| crystal | symmetry | case | theory | result | lab value |
|---|---|---|---|---|---|
| aluminum azide (Al(N3)3) | R-3, No. 148 | - | r2SCAN meta-GGA | atomic volume 20.2 A^3/atom | - |
| GeS | R3m | - | DFT (PBE) | calculated density 4.12 g/cm³; energy above the convex hull of competing phases 39 meV atom⁻¹; cohesive energy 3.62 eV/atom | GeS (Pnma): cohesive energy = 715 kJ/mol (heats of formation); GeS (amorphous): density = 3.31 g/cm³ (freshly precipitated powder) |
| Gd2Co5B2 | R-3m, No. 166 | - | r2SCAN meta-GGA | net magnetic moment μ 1.21 Bohr magnetons per atom | - |
| BaHgGa | P63/mmc | - | r2SCAN+rVV10 | compression modulus 37 GPa | - |
| TaI2Cl2 | Immm, No. 71 | - | r2SCAN+rVV10 | net magnetic moment μ 0.00 Bohr magnetons per atom | - |
| Pd2PtCu | P4/mmm, No. 123 | - | r2SCAN meta-GGA | formation energy -0.09 eV/atom | - |
| Ca3MnO4 | C2/m, No. 12 | - | r2SCAN+U | formation energy -2.94 eV/atom | - |
| LiCuMoO4 | I-4, No. 82 | - | DFT (PBE) | atomic volume 14.1 A^3/atom | - |
| ZrPt | Pnma | - | r2SCAN meta-GGA | formation energy -1.19 eV/atom | ZrPt (Cmcm): formation enthalpy = -190 kJ/mol |
| wurtzite gallium nitride | - | - | HSE06 hybrid DFT | calculated lowest direct bandgap 3.20 eV | band gap = 3.4 eV (2H) |
| Cs2NaGaSb2 | Ibam, No. 72 | - | DFT (PBE) | net magnetic moment μ 0.00 Bohr magnetons per atom | - |
| YNi4Cd | F-43m | - | r2SCAN meta-GGA | calculated Eg 0.00 eV | - |
| Pr4Be3Si3B6 | Amm2, No. 38 | - | DFT (PBE) | formation energy -0.53 eV/atom | - |
| TiOsB | Cmcm, No. 63 | - | DFT (PBE) | formation energy -0.58 eV/atom | - |
| YCuSe2 | P3m1, No. 156 | - | r2SCAN meta-GGA | shear modulus 31 GPa; tensile modulus 81 GPa | - |
| columbite titanium dioxide | - | - | r2SCAN meta-GGA | atomic volume 10.2 A^3/atom | TiO2 (P42/mnm): volume = 10.39 Å³/atom (diffraction) |
| K2Cu2TiS4 | P4_2/nnm, No. 134 | - | DFT (PBE) | formation energy -1.07 eV/atom | - |
| Cs2CrBr4 | P4/mmm, No. 123 | - | PBEsol+DMFT at 600 K, paramagnetic | largest single-axis instantaneous local moment from dynamical mean-field theory 4.10 μB; largest long-lived local moment along one axis in paramagnetic DMFT 4.0 μB; DMFT band gap in the paramagnetic phase 2.2 eV | - |
| FeCrO3 | R-3 | double counting: following, kelvin: 600 | PBEsol+DMFT at 600 K, paramagnetic | PM-state E_gap (DMFT) 2.3 eV; largest long-lived local moment along one axis in paramagnetic DMFT 4.7 μB; largest single-axis instantaneous local moment from dynamical mean-field theory 4.76 μB | FeCrO3 (alloy, R-3c): band gap = 1.67 eV (diffuse reflectance at room temperature) |
| RbMn3CrO8 | R-3m, No. 166 | - | r2SCAN+rVV10 | calculated lowest direct bandgap 1.43 eV | - |
| CsLaS2 | P-3m1, No. 164 | - | r2SCAN+rVV10 | formation energy -2.15 eV/atom | - |
| K2SbF5 | Cmcm | - | r2SCAN+rVV10 | atomic volume 16.2 A^3/atom | volume = 17.31 Å³/atom (diffraction) |
| EuMgPb | Pnma, No. 62 | - | r2SCAN meta-GGA | calculated density 7.29 g/cm³; energy above the convex hull of competing phases -121 meV atom⁻¹; cohesive energy 2.83 eV/atom; D(EF) 0.29 per eV per atom | - |
| Rb2LiScF6 | Fm-3m | - | r2SCAN meta-GGA | calculated density 3.90 g/cm³; energy above the convex hull of competing phases -7 meV atom⁻¹; cohesive energy 4.84 eV/atom | - |